| Crystal | Symmetry | Functional | Result |
|---|---|---|---|
| FeRbSiO4 | Cm | GGA-PBE | volume 17.9 Å³/atom |
| L21 InPd2Y | - | r2SCAN meta-GGA | net magnetic moment 0.00 μB/atom |
| Nb2Cd2O7 | Fd-3m | a Pourbaix diagram (r2SCAN, with tabulated energies of ions and oxides) | largest share of its atoms other than O and H that dissolve or leave as gas from pH 5 to 9 and from 0.6 to 1 V 25 %; volume of the solids with oxygen that it turns into where it is least stable from pH 5 to 9 and from 0.6 to 1 V, over its own 0.8; largest driving force to decompose in water from pH 5 to 9 and from 0.6 to 1 V 0.07 eV per atom; log10 of its highest solubility in mol/kg from pH 5 to 9 and from 0.6 to 1 V 0.00 |
| CsBi3F10 | Fm-3m | HSE06 hybrid DFT | formation energy -2.54 eV/atom |